## terbium tetraboride (P4/mbm)
BEEF-vdW results
volume: 10.2 Å^3/atom
observed: volume = 10.22 Å³/atom (diffraction)

## chalcopyrite FeAgSe2
PBE+U results
volume: 25.3 Å^3/atom

## BaV2O6·H2O (P2_12_12_1)
PBEsol results
volume: 13.5 Å^3/atom

## γ'-MoBi2O6
HSE06 results
volume: 15.5 Å^3/atom
observed: MoBi2O6 (Pca21): volume = 13.59 Å³/atom (diffraction)

## perovskite europium(II) titanate (Pm-3m)
r²SCAN+D4 results
volume: 11.8 Å^3/atom
observed: volume = 11.91 Å³/atom (diffraction)

## monoclinic nickel diphosphide
r²SCAN-L results
volume: 14.9 Å^3/atom
observed: volume = 14.50 Å³/atom (diffraction)

## dimercury sulfate (P2/c)
r²SCAN+D3 results
volume: 16.6 Å^3/atom
observed: volume = 16.61 Å³/atom (diffraction)

## B11 AgTi (P4/nmm)
revTPSS results
volume: 16.7 Å^3/atom
observed: AgTi (P4/mmm): volume = 17.17 Å³/atom (diffraction)

## alpha′-V2NaO5
r²SCANh results
volume: 12.1 Å^3/atom
observed: volume = 12.12 Å³/atom (diffraction)

## CdI2-type vanadous chloride (P-3m1)
r²SCAN0 results
volume: 23.0 Å^3/atom

## NiB (Cmcm)
rev-vdW-DF2 results
volume: 8.0 Å^3/atom
observed: volume = 8.02 Å³/atom (diffraction)

## α-iron(II) orthosilicate
PBE0 results
volume: 11.0 Å^3/atom
observed: volume = 10.91 Å³/atom (77 K, diffraction)

## half-Heusler MnNiSb (F-43m)
BLYP results
volume: 18.2 Å^3/atom
observed: volume = 17.23 Å³/atom (diffraction)

## bcc vanadium metal
rVV10 results
volume: 13.6 Å^3/atom
observed: volume = 13.83 Å³/atom (diffraction)

## CaB3O3(OH)5·4H2O (P2_1/c)
vdW-DF2 results
volume: 8.9 Å^3/atom

## Ni12Yb2P7 (P-6)
rVV10 results
volume: 12.7 Å^3/atom
observed: volume = 12.36 Å³/atom (diffraction)

## CdCl2-type cobaltous chloride (R-3m)
rev-vdW-DF2 results
volume: 20.1 Å^3/atom
observed: volume = 21.09 Å³/atom (diffraction)

## AgPd(IO3)3 (P-1)
LAK results
volume: 16.4 Å^3/atom
observed: volume = 15.61 Å³/atom (173 K, diffraction)

## A15 AuTi3
rVV10 results
volume: 16.9 Å^3/atom
observed: volume = 16.54 Å³/atom (diffraction)

## C15 Mo2Hf
r²SCAN results
volume: 17.9 Å^3/atom
observed: volume = 17.93 Å³/atom (diffraction)

## TbB2 (P6/mmm)
RPBE results
volume: 12.6 Å^3/atom
observed: volume = 12.20 Å³/atom (diffraction)

## B2 IrAl (Pm-3m)
r²SCAN-L results
volume: 13.6 Å^3/atom

## Ti2Ag (I4/mmm)
r²SCAN+D3 results
volume: 16.7 Å^3/atom

## CdDyCsSe3 (Cmcm)
vdW-DF2 results
volume: 34.5 Å^3/atom
observed: volume = 31.00 Å³/atom (153 K, diffraction)